DFT results

B3LYP gives CeB4 in P4/mbm a formation energy of -0.58 eV per atom.

r2SCAN+D4 predicts that hexagonal tungsten monocarbide in P-6m2 has a formation energy of -0.19 eV per atom. Experiment gives WC (P-6m2) a formation enthalpy of -40 kJ/mol (α, single crystal).

GGA-PBEsol predicts that AuCu3-type LaPd3 has a formation energy of -0.79 eV per atom.

revTPSS gives YAg2 in I4/mmm a formation energy of -0.31 eV per atom. In experiments on it, the formation enthalpy is -79.8 kJ/mol (high-temperature direct synthesis calorimetry).